DFT results

BaSrSnO4 (Cmcm) was studied in hybrid DFT (HSE06), where its volume equals 15.6 Å³/atom. Within PET-OMat-S (machine-learned potential), Zr3S (I-4, #82) is found to have a volume of 19.5 Å³/atom. FeCo3Pd2 (P-3m1) was studied in MACE-MPA-0 (machine-learned potential), where its volume equals 12.9 Å³/atom. Ca2PtAu (P21/m) was studied in DFT (r2SCAN), where its volume equals 23.9 Å³/atom. MgScIr2Ga2 (P-3m1, #164) was studied in DFT (r2SCAN), where its volume equals 15.8 Å³/atom. Within DFT (r2SCAN), In5N2AsSb2 (Cm, #8) is found to have a volume of 24.5 Å³/atom. Ca4CdAu3Zn8 (Cm, #8) was studied in DFT-PBEsol, where its volume equals 19.3 Å³/atom. Within PET-MAD-S 1.6 (machine-learned potential), ZnInPSe (R3m, #160) is found to have a volume of 24.4 Å³/atom. Within DFT (r2SCAN), Sc4Rh2Ga (R-3m, #166) is found to have a volume of 19.1 Å³/atom. Mg2Cd3SSe4 (R3m, #160) was studied in DFT (LDA), where its volume equals 26.1 Å³/atom. Within MS1, SrS2O (Aea2, #41) is found to have a volume of 23.8 Å³/atom. Within r2SCAN+rVV10, LaYO2Te (I4mm, #107) is found to have a volume of 20.5 Å³/atom. Within DFT-PBEsol, Fe6Co (I4/mmm) is found to have a volume of 10.9 Å³/atom. Within DFT (r2SCAN), Ti8Ir2Ga (C2/m, #12) is found to have a volume of 15.8 Å³/atom. ordered PdSe0.25S0.75 (P-1, #2) was studied in DFT-PBEsol, where its volume equals 17.5 Å³/atom. MgYPd5P2 (P4/mmm) was studied in WC, where its volume equals 15.6 Å³/atom. Within r2SCAN+D3(BJ), V16ON (Cmmm, #65) is found to have a volume of 12.2 Å³/atom. La3Y2ScO6 (C2/m, #12) was studied in DFT (r2SCAN), where its volume equals 20.4 Å³/atom. Within DFT (r2SCAN), Ti4CuBi2 (I4/mcm) is found to have a volume of 19.5 Å³/atom. Within DFT-PBEsol, Be2AlGaSi2N6 (P1, #1) is found to have a volume of 9.2 Å³/atom. Within MACE-MPA-0 (machine-learned potential), Y2Co2IrRh (C2/m) (remark: not the ground state) is found to have a volume of 16.9 Å³/atom. Within hybrid DFT (HSE06), Mg2Cd2ZnS5 (Imm2, #44) is found to have a volume of 23.2 Å³/atom. Rb2Cs2Au8As3P (C222, #21) was studied in DFT (r2SCAN), where its volume equals 34.1 Å³/atom. Ti5Ge (Cmmm, #65) was studied in DFT-PBEsol, where its volume equals 15.9 Å³/atom. YAu4Zn3 (R-3m, #166) was studied in PET-MAD-S 1.6 (machine-learned potential), where its volume equals 17.9 Å³/atom. Within PET-OMat-S (machine-learned potential), iron(III) vanadate-IV (remark: not the ground state) is found to have a volume of 10.3 Å³/atom. Measurements on FeVO4 (Cmcm) find a volume of 11.86 Å³/atom (diffraction). rhombohedral elemental antimony (R-3m, #166) was studied in DFT-PBEsol, where its volume equals 30.0 Å³/atom. Measurements on it find a volume of 30.14 Å³/atom (diffraction). Hf2Ru6C (Fm-3m, #225) was studied in MACE-MPA-0 (machine-learned potential), where its volume equals 14.4 Å³/atom. Within SevenNet-0 (machine-learned potential), Ni2GaGe2 (Pmmn) is found to have a volume of 14.5 Å³/atom. Within DFT (r2SCAN), Y2Sb (Pnma, #62) is found to have a volume of 28.6 Å³/atom. Au8Cu6InGa (Cmmm) was studied in DFT (r2SCAN), where its volume equals 15.4 Å³/atom. Within rev-vdW-DF2, CoTaNbSe6 (Cm, #8) is found to have a volume of 21.4 Å³/atom.